rhombohedral lacunar spinel GaMo4Se8: calculated and measured properties

Volume: calculated: GGA-PBE 20.95 Å³/atom; r²SCAN 20.72 Å³/atom | measured: 20.19 Å³/atom (30 K, diffraction); 20.17 Å³/atom (diffraction)